Within r2SCAN, IrFeMn4 [P4/nmm] is found to have a calculated energy band gap of 0.00 eV.
Lu5Ba2NaO10 [P21/c] was studied in HSE06, where its calculated energy band gap equals 4.92 eV.
Within HSE06, Zr(IO3)4 [P4/n] is found to have a calculated energy band gap of 4.76 eV.
LuF3 [P63/m] was studied in HSE06, where its calculated energy band gap equals 10.37 eV.
SrCl2 (strontium dichloride) [P-3m1] was studied in HSE06, where its calculated energy band gap equals 6.47 eV. As measured, SrCl2 (Fm-3m) has a band gap of 7.5 eV (Cl K and L2).
Within r2SCAN, SnPrLi [F-43m] (remark: 4f levels left out) is found to have a calculated energy band gap of 0.00 eV.
Within r2SCAN, Be3CaO4 [Ama2] is found to have a calculated energy band gap of 4.56 eV.
Within HSE06, SnGa4Te4Se [R3m] is found to have a calculated energy band gap of 0.79 eV.
ScP3O9 (scandium metaphosphate) [Cc] was studied in r²SCAN0, where its calculated energy band gap equals 8.65 eV.
HfS2 (hafnium(IV) sulfide) [P63mc] was studied in DD-r²SCANH with spin-orbit coupling, where its calculated energy band gap equals 2.19 eV. Measurements on HfS2 (P-3m1) find a band gap of 2.0 eV (indirect).
Within HSE06, Fe2Ba3O7 [Cmcm] is found to have a calculated energy band gap of 0.90 eV.
Within HSE06, CuAl4P3S2 [I-4m2] is found to have a calculated energy band gap of 2.10 eV.
ZrBeN2 [I-42d] was studied in HSE06, where its calculated energy band gap equals 2.08 eV.
Within r²SCAN+rVV10, SrGa2S4 [Cccm] is found to have a calculated energy band gap of 3.09 eV. Measurements on SrGa2S4 (orthorhombic, Fddd) find a band gap of 4.4 eV.
K2Ba3Se6 [Pmm2] was studied in HSE06, where its calculated energy band gap equals 2.01 eV.
MoK2O3S [C2/m] was studied in HSE06, where its calculated energy band gap equals 4.03 eV.
Ag2GeS3 [Cmc21] was studied in HSE06, where its calculated energy band gap equals 1.70 eV. In experiments on it, the band gap is 2.04 eV (powder, UV-vis diffuse reflectance).
Within r²SCANh, TiO2 [C2] is found to have a calculated energy band gap of 4.04 eV. Experiment gives TiO2 (phase not stated) a band gap of 3.0 eV (298 K).
Ba2YFe3O8 [P4/mmm] was studied in r2SCAN, where its calculated energy band gap equals 0.73 eV.
Within HSE06, HgCuAgCl4 [I-4] is found to have a calculated energy band gap of 2.01 eV.
ordered W0.5Mo0.5Br3 [P-31m] was studied in r²SCAN+U+rVV10, where its calculated energy band gap equals 2.91 eV.
K2Rb4Kr3Te3 [I4/mmm] was studied in HSE06, where its calculated energy band gap equals 3.03 eV.
Within vdW-DF3-opt2, Sn2AuK3O3 [P-3m1] is found to have a calculated energy band gap of 1.10 eV.
Within HSE06, RuTiS2I2 [Imm2] is found to have a calculated energy band gap of 1.37 eV.
Rb2Ni3O4 [Fddd] was studied in HSE06, where its calculated energy band gap equals 3.54 eV.
V2AcCaO6 [Imm2] was studied in r2SCAN, where its calculated energy band gap equals 0.00 eV.
Within HSE06, CdAgO2 [C2/m] is found to have a calculated energy band gap of 0.69 eV.
Within DD-RSH-CAM with spin-orbit coupling, Sr3SnSe4 [R3m] is found to have a calculated energy band gap of 1.27 eV.
Within HSE06, PtRb2 [Fm-3m] is found to have a calculated energy band gap of 2.36 eV.
LiSi2BO6 [P1] was studied in r2SCAN, where its calculated energy band gap equals 6.39 eV.
Within GW (G₀W₀@r²SCAN), Sr2CaAs4 [Fdd2] (start: r²SCAN) is found to have a calculated energy band gap of 1.31 eV.
Cu2O(SO4) (copper(II) oxysulfate) [Fddd] was studied in r²SCANh, where its calculated energy band gap equals 2.92 eV.